Computed values

Formula	Space group	System	Method	Valence band maximum below the vacuum level [eV]	experiment
Co1 F6 Mg1 Zn1	P3̄1c, no. 163	(101̄0) facet, ZnCoF₄-terminated, with Mg₂F₄ beneath, from the bulk band edges	r2SCAN+U	6.53	-
stannite-type silver zinc tin sulfide	-	(101) facet, terminated by half a layer of Zn, with S beneath, from the bulk band edges	hybrid DFT (HSE06)	6.15	-
C2 Na2 Pt1	P3̄m1, no. 164	(112̄0) facet, C2 Na2 Pt1-terminated, with C2 Na2 Pt1 beneath, from the bulk band edges	DFT (r2SCAN)	3.99	-
WS2	P-6m2	(0001) surface, ending in S over W, from the bulk band edges	r2SCAN+rVV10	5.53	WS2 (R3m): ionisation energy = 5.74 eV (film, 1 layer)
Ag5(PO4)Se	P4/nmm	(100) surface, ending in 2 Ag over O, from the bulk band edges	hybrid DFT (HSE06)	5.54	-
Fe1 Mn1 O6 Si2	C2/c, no. 15	(110) facet, O-terminated, with Mn beneath, from the bulk band edges	hybrid DFT (HSE06)	6.48	-
BaGe(AsO4)2	C2/m	(11-2) surface, ending in O over O, O, O and BaGeAs2, from the bulk band edges	hybrid DFT (HSE06)	9.04	-
Ba3 O9 Sc4	R3̄, no. 148	(011̄2) facet, terminated by half a layer of BaO, with O beneath, from the bulk band edges	DFT (r2SCAN)	4.38	-
B2 Mn4 O25 S6	P3̄, no. 147	(101̄0) facet, terminated by 2 O, with O beneath, from the bulk band edges	hybrid DFT (HSE06)	9.56	-
ordered Sb₂Se₁.₅S₁.₅	P2₁/m, no. 11	(103) facet, Se-terminated, with S (out of SbS₂), SbSe, 2 Sb, SbS (out of SbS₂) and Se beneath, from the bulk band edges	r2SCAN+rVV10	5.56	-
Al1 P1 Se4	P4̄2c, no. 112	(001) facet, terminated by 2 Se, with AlP beneath, from the bulk band edges	r2SCAN+rVV10	5.88	-
Cr5 K1 S8	C2/m, no. 12	(201̄) facet, terminated by half a layer of K, with CrS beneath, from the bulk band edges	DFT (r2SCAN)	4.42	-
Ba3 Ga10 Ge1 O20	C2/m, no. 12	(110) facet, O-terminated, with BaGa₂O₂ beneath, from the bulk band edges	hybrid DFT (HSE06)	6.98	-
NiGa2O4	P4122	(110) surface, ending in half a plane of Ga over NiGaO4, from the bulk band edges	r2SCAN+U	6.36	-
ordered Mg₀.₅Hg₀.₅Te	R3m, no. 160	(112̄0) facet, MgHgTe₂-terminated, with MgHgTe₂ beneath, from the bulk band edges	hybrid DFT (HSE06)	5.61	-
As2 Ba1 Ni2 O8	R3̄, no. 148	(011̄5) facet, O-terminated, with O beneath, from the bulk band edges	hybrid DFT (HSE06)	8.42	-
farringtonite trimagnesium phosphate	-	(001) facet, terminated by half a layer of Mg, with O beneath, from the bulk band edges	hybrid DFT (HSE06)	7.79	-
ordered MgTe₀.₅Se₀.₅	I4̄2d, no. 122	(101) facet, terminated by half a layer of Te, with Mg beneath, from the bulk band edges	r2SCAN+rVV10	6.38	-
Cs1 Se3 Sn1	P1̄, no. 2	(100) facet, Se-terminated, with CsSnSe beneath, from the bulk band edges	r2SCAN+rVV10	5.40	-
rhombohedral BaTiO3	R3m	(11-20) surface, ending in half a plane of O over BaTiO, from the bulk band edges	hybrid DFT (HSE06)	6.93	-
silver vanadium phosphorus oxide (Ag₂VO₂(PO₄))	C2/m, no. 12	(201̄) facet, Ag₂O-terminated, with 3 O beneath, from the bulk band edges	hybrid DFT (HSE06)	7.55	-
AgSCN	C2/c	(10-1) surface, ending in half a plane of Ag2N2 over C, from the bulk band edges	DFT (r2SCAN)	5.69	-
Al1 Cu1 Se4 Zn2	I4̄2m, no. 121	(110) facet, Zn₂Se₂-terminated, with CuAlSe₂ beneath, from the bulk band edges	hybrid DFT (HSE06)	6.06	-
Ca6 Nb1 O8	Fm3̄m, no. 225	(111) facet, terminated by half a layer of Ca, with O beneath, from the bulk band edges	DFT (r2SCAN)	2.87	-